Computed values

ordered CdS$_{0.8}$Se$_{0.2}$ [R3m]; HSE03; volume: 26.2 Å³ per atom
palladinite (palladous oxide), +2% uniaxial strain parallel to [001]; PBEsol; volume: 12.4 Å³ per atom; vs observed: unstrained PdO (P42/mmc): volume 12.23 Å³/atom (diffraction)
SnNi [P6$_{3}$/mmc], +0.75% uniaxial strain parallel to [0001]; LDA; volume: 16.4 Å³ per atom; vs observed: unstrained SnNi (P63/mmc): volume 18.18 Å³/atom (diffraction)
Pd$_{2}$Ti [I4/mmm], -3% uniaxial strain parallel to [001]; TPSS; volume: 15.1 Å³ per atom
Mo$_{2}$V$_{3}$ [R-3m], -1.5% uniaxial strain parallel to [0001]; r2SCAN; volume: 14.1 Å³ per atom
MoSn$_{2}$S$_{3}$Te$_{3}$ [P3m1]; optB86b-vdW; volume: 24.9 Å³ per atom
SiGe [P3m1], at 3 GPa; PBEsol; volume: 20.5 Å³ per atom
CaMgCd$_{2}$Se$_{4}$ [P2/m]; PET-MAD-S 1.6+D3(BJ) (machine-learned potential); volume: 22.7 Å³ per atom
ordered Ba$_{0.5}$Sr$_{1.5}$Zn [P4mm]; optB88-vdW; volume: 37.9 Å³ per atom
ordered BaSe$_{0.25}$Te$_{0.75}$ [Pmmm], (001)-plane biaxial strain: -1.6%; SevenNet-l3i5 (machine-learned potential); volume: 41.6 Å³ per atom
ScVO4 [P2/c], at 6 GPa; PBEsol; volume: 9.7 Å³ per atom; vs observed: ScVO4 (I41/amd) at ambient pressure: volume 11.79 Å³/atom (296 K, diffraction)
InScNa$_{2}$I$_{4}$Br$_{2}$ [P-1]; PBEsol; volume: 36.0 Å³ per atom
Mg2CdZn2Se5 [R3m]; r2SCAN; volume: 25.3 Å³ per atom
TiZr$_{4}$NbN$_{6}$ [P4mm]; PBEsol; volume: 11.2 Å³ per atom
SrCaO4 [C2], -1.5% biaxial strain in the (001) plane; r2SCAN; volume: 13.7 Å³ per atom
InNiRhZr [F-43m]; PBEsol; volume: 16.0 Å³ per atom
AuAgNi$_{2}$ [P2/m]; SevenNet-0 (machine-learned potential); volume: 14.6 Å³ per atom
SnInNi [I4/mmm]; r²SCAN+rVV10; volume: 19.1 Å³ per atom
ZnHg$_{2}$Se$_{3}$ [P3m1], under 2 GPa; CHGNet 0.3.0 (machine-learned potential) (remark: doubtful: it relaxed to a cell whose proportions differ from the given one's by over 8%); volume: 26.9 Å³ per atom
iron monosulfide [P6$_{3}$/mmc]; r2SCAN; volume: 12.2 Å³ per atom; vs observed: FeS (P-62c): volume 15.11 Å³/atom (diffraction)
FeCuSb [P4/nmm]; PBEsol; volume: 15.3 Å³ per atom
PNO$_{2}$Cl$_{6}$ [C2/m]; r²SCAN+D3(BJ); volume: 21.3 Å³ per atom
ZnAu$_{2}$Pd$_{2}$ [I4/mmm]; PBEsol; volume: 15.2 Å³ per atom
MgSc4Zr [P4/mmm]; vdW-DF2; volume: 24.4 Å³ per atom
CrWTa$_{4}$ [P4/mmm]; HSE06; volume: 16.6 Å³ per atom
Hg$_{3}$BeTe$_{4}$ [P-43m]; PBEsol; volume: 30.9 Å³ per atom
rhombohedral barium bismuth oxide, +0.8% uniaxial strain parallel to [0001]; r²SCAN+D3(BJ); volume: 16.5 Å³ per atom; vs observed: unstrained BaBiO3 (R-3): volume 16.58 Å³/atom (diffraction)
PbZnP$_{2}$ [I-42d]; HISS; volume: 23.5 Å³ per atom
hexagonal zinc metatitanate; PET-MAD-S 1.6 (machine-learned potential); volume: 10.3 Å³ per atom
InAuBaGe$_{2}$ [I4mm]; r2SCAN; volume: 24.7 Å³ per atom
magnesium metastannate [P2$_{1}$/m], (001)-plane biaxial strain: -1.5%; rVV10; volume: 13.9 Å³ per atom
RuGa2Al6 [P-62m]; HISS; volume: 15.7 Å³ per atom